Computed values

[GGA-PBEsol] Ga₂Al₃YN₆ (space group P3m1): enthalpy of formation = -0.9 eV per atom
[PBE0] cubic GaN: calculated E_g^dir = 3.322 eV [measured: band gap = 3.3 eV (cubic)]
[DFT-LDA] Re₂Mo₂S₇Se (space group P3m1) (remark: doubtful: it includes the strain energy of another functional's geometry): enthalpy of formation = -0.7 eV per atom
[revPBE] CdAg₇ (space group Cmmm): mean density of states in a window of roughly ±0.2 eV centred on E_F = 0.267 states/eV per atom
[RPBE] wurtzite GaAs (space group P6₃mc), +1.5% biaxial strain in the (0001) plane: average volume per atom = 25 Å^3/atom [measured: unstrained GaAs (F-43m): volume = 22.59 Å³/atom (diffraction)]
[r2SCAN meta-GGA] CuTe (space group F4̄3m): average volume per atom = 25 Å^3/atom [measured: CuTe (Pmmn): volume = 21.37 Å³/atom (diffraction)]
[GGA-PBEsol] Co₂YGe₂ (space group I4/mmm): product of resistivity and electron mean free path along the c direction = 10.07 10⁻¹⁶ Ω m²
[GGA-PBE] ScTaC2 (space group R-3m): mean density of states in a window of roughly ±0.2 eV centred on E_F = 0.146 states/eV per atom, isotropic shear modulus μ (Hill approximation) = 178.9 GPa, E_Hill = 429.1 GPa, C11 = 486.9 GPa, C12 = 116.3 GPa, C13 = 121.9 GPa
[HSE06 hybrid DFT] CeGd₃O₄ (space group Amm2), at 15 GPa: largest single-site spin moment (m_max) = 7.009 Bohr magnetons
[PBE+U] Ga₂V₂Rb₂O₇ (space group Imm2): a-axis length = 5.986 Å, b-axis length = 8.987 Å, lattice constant c = 10.43 Å
[GGA-PBEsol] Mg₆S₅Se (space group P3m1): calculated energy band gap = 2.7 eV
[GGA-PBE] AlBi₃O₆ (space group R3): conduction-band effective mass = 1.56 mₑ
[PET-MAD-S 1.6 (machine-learned potential)] Ga₃ZrIr₄ (space group Im3̄m): wavenumber of the lowest-lying optical phonon at the Brillouin zone centre (negative if imaginary) = 70.54 cm-1
[GGA-PBEsol] B1 InN: isotropic shear modulus μ (Hill approximation) = 104.8 GPa, E_Hill = 263.2 GPa, C11 = 287.9 GPa, C12 = 124.9 GPa, C44 = 124.1 GPa, Poisson's ratio ν_H in the Hill approximation = 0.255
[GGA-PBEsol] HfZrN2 (space group P4mm), -1% biaxial strain in the (001) plane: mean density of states in a window of roughly ±0.4 eV centred on E_F = 0.298 states/eV per atom, direction-averaged in-plane stress σ_ip (positive for tension) = -7.483 GPa
[GGA-PBEsol] Ti₂ZrHf₂S₁₀, ultrathin sheet, -0.5% uniaxial strain in its plane, at right angles to a shortest lattice vector (remark: doubtful): conduction-band effective mass = 0.45 mₑ
[DFT-LDA] TaBiBa₂O₆ (space group R3̄), +2% biaxial strain in the (0001) plane, other dimensions held: conduction-band effective mass = 0.48 mₑ
[r2SCAN0] Ga2NCl (space group P-6m2): calculated energy band gap = 1.6 eV
[GGA-PBE] Co₄Ru (space group I4/mmm), at 3 GPa: mean density of states in a window of roughly ±0.2 eV centred on E_F = 1.393 states/eV per atom, spin polarisation near the Fermi level = -35.25 %, largest single-site spin moment (m_max) = 1.695 Bohr magnetons
[GGA-PBE] MnCa₆N₅ (space group P6₃/mcm), spins ferromagnetic: net spin moment = 0.2 μ_B/atom
[HSE06@PBE] InSe, ultrathin sheet, -0.75% biaxial strain in its plane: calculated energy band gap = 2.2 eV
[GGA-PBE] Zn₄SbB₃O₁₀ (space group Cm): mean distance between the Zn site and its first-shell neighbors = 2.335 Å
[PBE+D3] In₃Lu (space group Pm3̄m), -2.4% biaxial strain in the (001) plane (remark: doubtful): mean carrier speed at the Fermi energy = 7.172 10⁵ m/s
[GGA-PBEsol] TiSiO4 (space group F-43m), at 6 GPa (remark: without LO-TO splitting): maximum zone-center phonon frequency (no LO-TO splitting) = 1146 cm-1
[GGA-PBEsol] ScInO₃ (space group P3m1) (remark: doubtful): harmonic average of the effective mass of holes over crystal directions = 1.274 mₑ
[GGA-PBEsol] CoNa₂GeO₄ (space group Pmn2₁), +2% biaxial strain in the (100) plane: average volume per atom = 14 Å^3/atom [measured: unstrained CoNa2GeO4 (Pc): volume = 13.38 Å³/atom (diffraction)]
[DFT-LDA] ilmenite TiFeO3 (space group R-3): net spin moment = 0.8 μ_B/atom
[PBEsol+D3(BJ)] AgSrSeF (space group P4/nmm): average volume per atom = 19 Å^3/atom
[PET-OMat-S (machine-learned potential)] HgMg₃S₂Se₂ (space group Cm): bulk modulus B = 48 GPa
[GGA-PBEsol] GeSiO₄ (space group I4₁md), +2.25% uniaxial strain along [001], other dimensions held: harmonic average of the effective mass of holes over crystal directions = 1.238 mₑ, uniaxial stress (tension positive) = 12.98 GPa
[r2SCAN+rVV10] ZrHf₅N₆ (space group P2/m) (remark: doubtful: it includes the strain energy of another functional's geometry): enthalpy of formation = -2.1 eV per atom
[SevenNet-l3i5 (machine-learned potential)] SnMgAs₂ (space group P3m1): bulk modulus B = 44 GPa